TiMo (space group Cmmm), at 4 GPa / PBEsol+SOC / theoretical Eg: 0.00 eV
ordered Mg0.2Zn0.8O (space group I-4), -2% (001) biaxial strain / PBEsol / theoretical Eg: 1.08 eV; vs experimental value: Mg0.2Zn0.8O (alloy, wurtzite, P63mc): optical gap = 3.75 eV (film, 300 K, nominal composition, Mg fraction 0.1725 by EDX, Tauc plot of absorption)
B1 Li1 S2 (space group R3m), in the unit cell of LiBSe2 / r2SCAN / theoretical Eg: 1.01 eV
tin oxide (SnO2) (space group P3221) / PBE0 / theoretical Eg: 4.07 eV; vs experimental value: SnO2 (rutile, P42/mnm): band gap = 3.59 eV (direct forbidden)
Al3 S1 Se1 Te1, two-dimensional (2D) nanosheet / r2SCAN / theoretical Eg: 2.13 eV
L12 Pt3Sn, -2.25% biaxial (110) strain at constant perpendicular cell length / PBEsol / theoretical Eg: 0.00 eV
β-MgCl2 (space group P-3m1) / GW (G0W0@PBE) / theoretical Eg: 8.17 eV; vs experimental value: MgCl2 (R-3m): band gap = 7.5 eV (estimated from Cl K X-ray emission and absorption spectra)
ordered MoSe0.25Te1.75 (space group Pm), -0.8% (001) biaxial strain / HSE06@PBE / theoretical Eg: 1.12 eV
hafnium platinum sulfide (HfPtS4) (space group P2/m), -3.6% biaxial (100) strain at constant perpendicular cell length / GW (G0W0@PBE) / theoretical Eg: 1.18 eV
4H-ZnS (space group P63mc), started as P63mc / HSE06 / theoretical Eg: 3.28 eV; vs experimental value: band gap = 3.85 eV (4H)
ordered ZrTa0.5Nb0.5Si2 (space group P2/m) / LDA (VWN) / theoretical Eg: 0.00 eV
InGaS2 (space group P-6m2) / GW (G0W0@PBE) / theoretical Eg: 1.83 eV
scandium indium oxide (ScInO3) (space group R3c) / PBE0 / theoretical Eg: 4.92 eV
tungsten aluminum nitride (WAlN2) (space group P3m1), +1.2% (0001) biaxial strain / PBE / theoretical Eg: 0.00 eV
yttrium scandium aluminum nitride (YScAl2N4) (space group Pmm2), -1% (001) biaxial strain / HSE03 / theoretical Eg: 1.59 eV
ordered Cd0.5Zn0.5S0.5Se0.5 (space group R3m), -1% (0001) biaxial strain / HSE06@PBE / theoretical Eg: 1.49 eV; vs experimental value: Cd0.5Zn0.5S0.5Se0.5 (wurtzite, P63mc): band gap = 2.43 eV (film, 300 K, optical transmission)
rock-salt AgCl (space group Fm-3m) / PBE0@PBE / theoretical Eg: 3.12 eV; vs experimental value: band gap = 3.2 eV (298 K)
melilite-type Ba2CoSi2O7, magnetic ordering: ferromagnetic / r2SCAN0 / theoretical Eg: 5.50 eV
β-SnS (space group Cmcm), uniaxially strained by +1.6% along [001], zero transverse strain / PBE0@PBE (remark: doubtful) / theoretical Eg: 1.47 eV; vs experimental value: unstrained SnS (orthorhombic, Pnma): band gap = 1.08 eV (single crystal, 300 K, indirect, optical absorption)
ordered Sc0.5Ga0.5N (space group C2/m) / mBJ / theoretical Eg: 2.45 eV
ordered NaMnAs0.5Sb0.5 (space group P4mm), +2.4% strain applied along the [110] axis / PBE0 (remark: doubtful: the step to a band edge, which was taken from another method's bands, may not hold here) / theoretical Eg: 1.96 eV
Ge1 Sc2 Se1 Te3 (space group Imm2), +3% (100) biaxial strain / HSE06 / theoretical Eg: 1.01 eV
CoFePt3Ni3 (space group P-4m2) / MS2 / theoretical Eg: 0.00 eV
TaNb2P3 (space group I4/mmm), at 4 GPa / PBE / theoretical Eg: 0.00 eV